| crystal | symmetry | case | functional | remark | result | expt. |
|---|---|---|---|---|---|---|
| SnGe₂Si₅ | I4̄2m, tetragonal | Sb_Si (next to 4 Si), substitution level 1/25 | DFT-LDA | - | calculated widest gap near the Fermi level 0.418 eV; calculated gap between filled and empty levels 0.000 eV | - |
| Y₂InAlN₄ | Pm, monoclinic | V_In⁰, cell size N_atoms = 32 | GW (G₀W₀@HSE06) | doubtful | calculated widest gap near the Fermi level 1.604 eV; calculated gap between filled and empty levels 1.604 eV | - |
| In₅Al₃PSb₇ | Pm, monoclinic | - | r²SCAN | - | calculated widest gap near the Fermi level 0.244 eV; calculated gap between filled and empty levels 0.244 eV | - |
| Cd₃Hg₂S₃Se₂ | C2, monoclinic | In_Hg, substitution level 1/6 | HSE | - | calculated widest gap near the Fermi level 1.074 eV; calculated gap between filled and empty levels 0.000 eV | - |
| orthorhombic BeSiN₂ | Pna2₁, orthorhombic | Se_Be, with 25% selenium | GGA-PBEsol | - | calculated widest gap near the Fermi level 1.256 eV; calculated gap between filled and empty levels 1.256 eV | - |
| GdH2O2Cl | P21/m | Zr substituting for Gd, 1 in 4 | DD-PBE0 | doubtful: the result may owe much to the strain of another method's geometry | calculated widest gap near the Fermi level 4.385 eV; calculated gap between filled and empty levels 2.503 eV | - |
| Ta₂W₂MoS₁₀ | - | V_S⁰ (next to 1 Ta and 2 W) in a sheet, cell size N_atoms = 30 | HSE | - | calculated widest gap near the Fermi level 0.965 eV; calculated gap between filled and empty levels 0.292 eV | - |
| Cd₃Zn₃SSe₅ | P3m1, trigonal | - | GW (G₀W₀@r2SCAN) | - | calculated widest gap near the Fermi level 1.744 eV; calculated gap between filled and empty levels 1.744 eV | - |
| cubic BaZrO₃ | Pm3̄m, cubic | - | DD-PBE0 | - | calculated widest gap near the Fermi level 5.190 eV; calculated gap between filled and empty levels 5.190 eV | band gap = 5.0 eV (perovskite, powder, optical spectroscopy) |
| Ga₁₀Al₆PSe₁₃S₂ | P3m1, trigonal | well-separated dopants | HSE06+D3(BJ) | doubtful: the moment doesn't fit the electron count, so bands are partly filled on this k-mesh | calculated widest gap near the Fermi level 0.615 eV; calculated gap between filled and empty levels 0.000 eV; net spin moment of the cell 1.5 μB; largest spin moment on one atom 0.205 μB | - |
| AlB₂P₂As | Cmc2₁, orthorhombic | B_As⁰, cell size N_atoms = 72 | SCAN+rVV10 | - | calculated widest gap near the Fermi level 0.481 eV; calculated gap between filled and empty levels 0.000 eV | - |
| MgLa₂TiO₆ | C2/m, monoclinic | N_O (5-fold site), substitution level 1/18 | DD-r2SCANH | doubtful | calculated widest gap near the Fermi level 2.767 eV | - |
| Pb6SnSe4Te3 | Cm | neutral Se vacancy (site 2 of 4), 42-atom cell | AM05 | doubtful | calculated widest gap near the Fermi level 0.259 eV | - |
| Co2TeO3Cl2 | - | Se substituting for O (site 2 of 2) in a sheet, 1 in 12 | HSE | - | calculated widest gap near the Fermi level 2.649 eV; calculated gap between filled and empty levels 2.649 eV; net spin moment of the cell 24 μB; largest spin moment on one atom 2.692 μB | - |
| InGaSeTe | - | sheet | WC | - | calculated widest gap near the Fermi level 0.488 eV; calculated gap between filled and empty levels 0.488 eV | - |
| Mg₃NiO₄ | Pm3̄m, cubic | - | PBEsol0 | - | calculated widest gap near the Fermi level 5.724 eV; calculated gap between filled and empty levels 5.724 eV; largest spin moment on one atom 1.667 μB | - |